Calculated properties

TaCl₃ [C2/m]; r2SCAN+D4; formation energy per atom -1.49 eV per atom [observed: TaCl3 (phase not stated): formation enthalpy = -1.4 eV/atom (nonstoichiometric phase)]
orthoferrite SmFeO3 [Pnma]; DFT (LDA); formation energy per atom -2.68 eV per atom [observed: formation enthalpy = -1355 kJ/mol, or -2.809 eV/atom (298.15 K, solid-state electrochemical cells and DSC)]